DFT results

compound & space group & system & method & volume in RPBE [Å³ per atom] & formation energy in RPBE [eV per atom] & observed \\
\hline
NaGaTi2O6 & Amm2 & compare: mixture & RPBE & 13.08 & -2.394 & - \\
rocksalt TiN & - & compare: elements & RPBE & 9.76 & -1.522 & volume 9.49 Å³/atom (diffraction), formation enthalpy -338 kJ/mol (rock-salt (B1), 293 K) \\
Li1 O4 Sc1 Zr1 & Pmc2$_1$ & compare: mixture & RPBE & 12.45 & -2.996 & - \\
B1 O3 Sb1 & Pna2$_1$ & compare: mixture & RPBE & 18.92 & -1.717 & - \\